Simulation summary

Formula & Space group & Method & Calculated band gap [eV] & measured \\
\hline
CsBaBiPoO$_{6}$ & F-43m & DFT-HSE06 & 0.0 & - \\
Mg$_{2}$ZnP$_{2}$ & P-3m1 & DFT-HSE06 & 1.6 & - \\
CaPb(CN$_{2}$)$_{2}$ & R-3m & DFT-HSE06 & 3.3 & - \\
Hg3IBr5 & Cc & r²SCAN+rVV10 & 2.2 & - \\
FeVO$_{4}$·H$_{2}$O & C2/c & r²SCAN+U & 2.1 & - \\
Rb$_{2}$NiP$_{2}$ & I4/mmm & DFT-HSE06 & 0.7 & - \\
Ta$_{3}$Ni$_{2}$AlC & Fd-3m & DFT-r2SCAN & 0.0 & - \\
Cs3Sb7 & R3c & DFT-HSE06 & 1.8 & - \\
AgIO$_{3}$ & Pnma & DFT-r2SCAN & 3.0 & AgIO3 (Pca21): band gap = 3.4 eV (approximate value) \\
PdPtI$_{4}$ & C2/c & HSE06+D3 & 1.6 & - \\
Ca$_{2}$H(BH$_{4}$)$_{3}$ & Pm & DFT-r2SCAN & 3.9 & - \\
BeSiO3 & Pbcm & r²SCAN0 & 8.8 & - \\
CaIn$_{2}$O$_{4}$ & Fd-3m & r²SCAN+rVV10 & 2.6 & CaIn2O4 (orthorhombic, Pnma): band gap = 3.88 eV (powder, diffuse reflectance) \\
ZrSeS$_{2}$ & P2$_{1}$/m & evGW0 & 1.7 & - \\
Na$_{12}$Cu$_{3}$Se$_{8}$ & I-4m2 & r²SCAN+rVV10 & 0.0 & - \\
LaScMoO$_{6}$ & P2$_{1}$2$_{1}$2 & DFT-HSE06 & 4.0 & - \\